How well do first-principles methods describe CaAu2Ge2 (I4/mmm)?

Lattice constant a: expt.: 4.43 Å (diffraction) | calculated: r2SCAN meta-GGA 4.447 Å
Lattice constant c: expt.: 10.23 Å (ThCr2Si2 type, X-ray diffraction) | calculated: r2SCAN meta-GGA 10.34 Å
Density: expt.: 9.58 g/cm³ (ThCr2Si2 type, X-ray density, X-ray diffraction) | calculated: r2SCAN meta-GGA 9.41 g/cm³; DFT (PBE) 9.08 g/cm³
Volume: expt.: 20.08 Å³/atom (diffraction) | calculated: r2SCAN meta-GGA 20.45 Å³/atom; PBEsol+D3(BJ) 19.37 Å³/atom; r2SCAN-L 20.92 Å³/atom; HSE06 hybrid DFT 20.53 Å³/atom; DFT (PBEsol) 20.09 Å³/atom; r2SCAN+SOC 20.32 Å³/atom; DFT-LDA 19.63 Å³/atom; PET-OMat-S (machine-learned potential) 21.21 Å³/atom; DFT (PBE) 21.18 Å³/atom; OFR2 20.12 Å³/atom; MACE-MPA-0 (machine-learned potential) 21.33 Å³/atom; HISS 20.3 Å³/atom; r2SCAN+rVV10 20.2 Å³/atom